DFT results

* F2 I2 O6 Sn1 (space group P2_1): TM theoretical bandgap 3.75 eV; vs observed: band gap = 4.08 eV
* Sc5 Si3 (space group I4/mcm), (101) slab, film 9.5 angstroms in thickness: HSE06 theoretical bandgap 0.00 eV; vs observed: bulk Sc5 Si3 (P63/mcm): band gap = 0 eV (metallic, no gap)
* TaRhNiZn (space group I-4m2), (100) surface, 3.9 Å film: HSE06 theoretical bandgap 0.00 eV
* Co1 Nb1 Te2 (space group Cmce), nanosheet, 2L: HISS theoretical bandgap 0.00 eV
* Au1 Co1 Sn4 (space group R-3m), (10-10) slab, film 7.7 angstroms in thickness: HSE06 theoretical bandgap 0.00 eV
* In1 Sb1 Te3 (space group Pnma), nanosheet, 4L: rVV10 theoretical bandgap 0.42 eV
* Au4 Hf1 Sc1, (010) surface slab, film thickness ca. 9 Å, Miller indices {100} in the underlying tetragonal lattice, Hg substitution at the outermost Au positions: WC theoretical bandgap 0.00 eV
* ScSbTe (space group I4/mmm), (100) surface, 6.2 Å film: r2SCAN theoretical bandgap 0.00 eV
* Cu4 Mn1 Sc5 (space group P4/mmm), (101) slab, film 12.5 angstroms in thickness: HSE06 theoretical bandgap 0.00 eV
* Pb4 Se5 Sn1 (space group C2/m), (110) slab, film 8.1 angstroms in thickness: LDA theoretical bandgap 0.93 eV
* L12 TiPd3 (space group Pm-3m): LDA theoretical bandgap 0.00 eV
* Mo3 Nb4 W2 (space group P-3m1), (11-20) slab, film 4.5 angstroms in thickness: PBEsol theoretical bandgap 0.00 eV
* Ca1 Ge6 Mn4 (space group I-42m), (001) slab, film 13.1 angstroms in thickness: HSEsol theoretical bandgap 0.00 eV
* Ba2 O8 Si3 (space group P2_1/c), (100) slab, film 12.4 angstroms in thickness: r2SCAN theoretical bandgap 4.58 eV
* Al2 Cu1 I1 Se3 (space group Cm), (010) slab, film 7.8 angstroms in thickness: r2SCAN theoretical bandgap 1.13 eV
* Bi1 Cd1 Tl3 (space group P2_1/m): HISS theoretical bandgap 0.00 eV